Simulation summary

According to DFT (PBEsol), tetragonal iron palladium antimonide (FePd5Sb) (P4/mmm, #123) (-0.75% uniaxial strain along [110]) has a mean transverse strain of 0.242 %.
According to rev-vdW-DF2, alpha-SnSe (Pnma, #62) (+1.12% shear strain between [010] and [001]) has a hole mass (harmonic mean over directions) of 0.266 m_e, an energy relative to the unstrained cell of 0.398 meV/atom and a shear stress of 0.416 GPa. Experimentally, unstrained SnSe (orthorhombic, distorted NaCl, Pnma) has a hole mass of 0.15 m_e.
At the MS0 level, orthorhombic BaSrGa6AlIn (Imm2, #44) (+2% biaxial strain in the (010) plane) (remark: doubtful) shows a density of states within about 0.4 eV of the Fermi level of 0.299 states/eV per atom.
At the evGW@r2SCAN level, orthorhombic Mg2AlSbN4 (Pmn21, #31) shows a calculated smallest direct gap of 3.884 eV.
According to DFT-LDA, rhombohedral indium bismuth selenide (InBiSe2) (R3m, #160) (+1.5% uniaxial strain along [1-100]) has an energy relative to the unstrained cell of 0.820 meV/atom and a uniaxial stress, positive in tension of 0.649 GPa.
At the r2SCAN meta-GGA level, trigonal V-W-Zn compound VWZn (P3m1, #156) shows a density of states within about 0.2 eV of the Fermi level of 0.726 states/eV per atom and a mean Fermi velocity of 3.130 10⁵ m/s.
According to PBEsol+D3, CS2 (P42/mnm) has a volume of 24.6 Å³/atom.
At the MACE-MPA-0 (machine-learned potential) level, tetragonal Sc-Mn-Pd compound Sc5Mn4Pd (P4/mmm, #123) shows an elastic constant C44 of 45.64 GPa, a Poisson's ratio (Hill average) of 0.268, a longitudinal speed of sound in a polycrystal of 4.577 km/s, a transverse speed of sound in a polycrystal of 2.577 km/s and an elastic Debye temperature of 328.3 K.
According to DFT (PBEsol), triclinic Cu2Al2Se2TeS (P1, #1) has a hole mass (harmonic mean over directions) of 0.337 m_e.
According to DFT (PBEsol), Cr2ZnGa (I4/mmm) (remark: doubtful) has a density of 7.649 g/cm³, a mean distance to the nearest neighbour of 2.516 Å, a lattice constant a of 3.754 Å, a lattice constant c of 14.73 Å and a mean distance from the Cr site to its 12 nearest neighbours of 2.600 Å.
According to DFT (PBEsol), tetragonal silver cobalt aluminum telluride (AgCo2AlTe4) (I-42m, #121) (remark: not the ground state; doubtful: the cell is unstable against strain in DFT) has a shear modulus (Hill average) of 8.96 GPa, a Young's modulus (Hill average) of 25.74 GPa, an elastic constant C11 of 75.35 GPa, an elastic constant C12 of 67.90 GPa, an elastic constant C13 of 60.92 GPa and an elastic constant C33 of 75.18 GPa.
At the r2SCAN meta-GGA level, cubic V-Rh-Ga compound V6RhGa (Pm-3, #200) shows a lattice constant a of 4.752 Å, a density of 7.403 g/cm³, a mean distance to the nearest neighbour of 2.427 Å, a shortest distance from Ga to its first shell of neighbours of 2.662 Å and a longest distance from Ga to its first shell of neighbours of 2.662 Å.
At the PET-OMat-S (machine-learned potential) level, monoclinic Mg-Rh-Pt compound MgRh6Pt (C2/m, #12) shows a formation energy of -0.12 eV/atom.
According to PET-MAD-S 1.6 (machine-learned potential), tetragonal Al4GeSb2Se (I-42m, #121) has a shear modulus (Hill average) of 30.89 GPa, a Young's modulus (Hill average) of 78.13 GPa, an elastic constant C11 of 81.38 GPa, an elastic constant C12 of 42.59 GPa, an elastic constant C13 of 40.68 GPa and an elastic constant C33 of 87.59 GPa.
According to DFT-LDA, rhombohedral cadmium chromium fluoride (CdCrF6) (R-3, #148) (on the lattice of CdMoF6) has a largest spin moment on one atom of 1.794 μB.
According to DFT (PBEsol), orthorhombic Ta-Nb-Ru compound Ta2Nb2Ru5 (Immm, #71) has a bulk modulus of 260 GPa.
At the r2SCAN meta-GGA level, hexagonal Mo4AuGeC2 (P-6m2, #187) (-2.4% uniaxial strain along [11-20], other dimensions held) shows a density of states within about 0.2 eV of the Fermi level of 0.528 states/eV per atom, an energy relative to the unstrained cell of 8.553 meV/atom and a uniaxial stress, positive in tension of -8.668 GPa.
At the r2SCAN+D4 level, C6H2B2Cl2S4 (P-1) shows a hole mass (harmonic mean over directions) of 1.185 m_e.
At the DFT (PBEsol) level, hexagonal lanthanum nickel copper germanide (La2NiCuGe2) (P-6m2, #187) (+2% biaxial strain in the (0001) plane) shows a strain normal to the (0001) plane of -2.613 %.
At the PET-OMat-S (machine-learned potential) level, tetragonal magnesium carbide (MgC2) (P42/mnm, #136) (-1.5% biaxial strain in the (100) plane) shows an energy relative to the unstrained cell of 1.059 meV/atom and a mean in-plane stress, positive in tension of -0.882 GPa.
According to r2SCAN meta-GGA, hexagonal ZnPo (P63mc, #186) has a volume of 31.7 Å³/atom. When ZnPo (F-43m) is measured, the volume is 31.39 Å³/atom (diffraction).
At the DFT (PBEsol) level, hexagonal iron cobalt silicide (FeCoSi) (P63/mmc, #194) shows a volume of 10.6 Å³/atom.
At the HSE06 hybrid DFT level, monoclinic Hf3ZrNi4Ga2Sb2 (C2, #5) (+2.4% uniaxial strain along [001]) shows a lattice constant a of 8.499 Å, a lattice constant b of 11.83 Å, a lattice constant c of 6.097 Å, a density of 9.677 g/cm³, a mean distance to the nearest neighbour of 2.555 Å and a shortest distance from Sb to its first shell of neighbours of 2.572 Å.
At the r2SCAN meta-GGA level, cubic Ce-Pt-In compound CePt4In (F-43m, #216) (-2% biaxial strain in the (001) plane) shows a volume of 18.1 Å³/atom.